Simulation summary

- S₂Se₂SnTi in P2/m, two-dimensional crystal, 1 layer: PBE+D3(BJ) energy of cleavage 0.4 J/m^2
- SnGe4Si in Imm2, (010) surface, 4.1 Å film, hydrogen-capped: PBE EA 3.3 eV
- PW in P6̄m2, (112̄0) facet, 4.8 Å film: PBEsol calculated energy band gap 0.0 eV; vs measured: bulk PW (B31, Pnma): band gap = 0 eV (a metal, no gap)
- ordered Hf₀.₅Zr₀.₅O₂, (001)-oriented film, about 8 Å thick ({101} on the underlying tetragonal axes), with S for the outermost O: HSE06@PBE VBM depth below vacuum 7.6 eV
- ordered WS₁.₂₅Se₀.₇₅ in P3m1, N_S (site 4 of 5), 1 in 15: LDA (remark: doubtful) net magnetic moment of the simulation cell (spin only) 0.001 Bohr magnetons, largest local spin magnetic moment μ_spin 0.000 Bohr magnetons
- jadeite (AlNaO₆Si₂): MACE-MPA-0 (machine-learned potential) enthalpy of formation -2.9 eV atom⁻¹; vs measured: formation enthalpy = -3027.8 kJ/mol (jadeite, 298.15 K)
- ordered Sn₀.₅Ge₀.₅O, two-dimensional crystal: LDA (remark: doubtful: it relaxed to a cell whose proportions differ from the given one's by over 8%) VBM depth below vacuum 5.7 eV
- Ge₆PbSi₅ in P3m1: PBE lattice parameter a 4.019 angstrom, unit cell dimension c 20.24 angstrom
- ordered Si₀.₅Ge₀.₅C in P4̄m2, (100) facet, 11.0 Å film, hydrogen-capped: HSE06@PBE EA 2.5 eV
- Nb2VN3 in Pmn21, neutral Nb vacancy (site 1 of 2), 24-atom cell, from the pure elements: PBEsol (remark: doubtful: it includes the strain energy of another functional's geometry) formation enthalpy 5.1 eV
- AlIn₃N₆Sc₂ in Pm, Pb_In (site 2 of 3), 1 in 6: r2SCAN lattice parameter a 5.577 angstrom, b lattice parameter 3.221 angstrom, unit cell dimension c 7.929 angstrom, mean dopant–neighbour distance over the 6 closest atoms 2.451 angstrom, relative change in volume per atom 2.498 %
- TaSe2 in C2/m, sheet, 2 layers: r2SCAN work function φ 5.1 eV; vs measured: TaSe2 (P63/mmc): work function = 5.5 eV (film, 4 layers, in-situ ultraviolet photoemission)
- PdSe in P3̄m1: PBE N(E) within ~0.4 eV of E_F 0.535 states/eV per atom
- B2 AlRu in Pm3̄m, Si_Al, 1 in 16: r2SCAN ΔE_sub -0.4 eV
- TiGe2, (010) film, about 11 Å thick, with Si for the outermost Ge: PBE N(E) within ~0.2 eV of E_F 0.535 states/eV per atom
- Cd4SSeTe2 in R3m, neutral Cd interstitial, 32-atom cell, from the pure elements: PBE (remark: doubtful: it includes the strain energy of another functional's geometry) formation enthalpy 2.2 eV
- VAuZn2 in P4/mmm: PW91 N(E) within ~0.2 eV of E_F 0.587 states/eV per atom, average Fermi velocity 4.078 10⁵ m/s
- ordered In₀.₅GaAl₀.₅O₃ in R3, neutral V_Ga (site 1 of 2), 40-atom cell: PBE+D3(BJ) net magnetic moment of the simulation cell (spin only) 2.999 Bohr magnetons, largest local spin magnetic moment μ_spin 0.382 Bohr magnetons
- CoFe in Pm3̄m, (110) facet, 11.9 Å film: PBE N(E) within ~0.2 eV of E_F 0.640 states/eV per atom, degree of spin polarisation around E_F -49.99 %, largest local spin magnetic moment μ_spin 2.853 Bohr magnetons
- Ge₆PbSi in Amm2: r2SCAN N(E) within ~0.4 eV of E_F 0.068 states/eV per atom, mixing energy relative to SiGe₃ and PbGe₃ in the Cmcm structure 58.75 meV atom⁻¹
- I₂LaO₂Y in Imma: vdW-DF-cx (remark: doubtful) conduction-band effective mass 1.33 mₑ
- wurtzite InSb in P6₃mc, (112̄0) facet, 9.2 Å film: LDA VBM depth below vacuum 4.9 eV; vs measured: InSb (F-43m): ionisation energy = 4.77 eV
- Br₃Sb in C2/m, two-dimensional crystal, 2 layers: HSE06 VBM depth below vacuum 7.2 eV
- ordered Hf₀.₅Ti₀.₅O₂ in P4̄2₁m: PBE volume per atom 12 Å³ per atom
- wurtzite InN in P6₃mc: PBE volume per atom 16 Å³ per atom; vs measured: volume = 15.39 Å³/atom (diffraction)
- HfS₂Se₂Sn in P2/m: HSE06 calculated minimum direct energy gap 0.820 eV
- ordered Sb₂Se₀.₅Te₂.₅, neutral V_Te (site 2 of 3) in a sheet, 20-atom cell: PBE (remark: doubtful) VBM depth below vacuum 4.6 eV
- BaSiO3 in P212121: MACE-MPA-0 (machine-learned potential) volume per atom 17 Å³ per atom
- zincblende Si₀.₅Ge₀.₅: PBEsol aggregate compressional wave velocity V_P 6.343 km/s, polycrystalline transverse sound velocity 3.829 km/s, θ_D from elastic constants 455.0 K
- C in R3̄m, two-dimensional crystal, 5 layers: PBE+D2 work function φ 4.3 eV; vs measured: C (graphene monolayer, P63/mmc): work function = 4.4 eV (monolayer, UPS)
- ordered Ge₀.₂₅Sn₀.₂₅Si₀.₅O₂ in Immm: rigid-ion Morse (force field) frequency of the highest optical mode at Γ in the computed cell 1022 cm⁻¹, mixing energy relative to GeSi₃O₈ and GeSn₃O₈ in the Immm structure 50.40 meV atom⁻¹
- ordered PtGe₀.₅Si₀.₅ in P2₁/m: r2SCAN volume per atom 16 Å³ per atom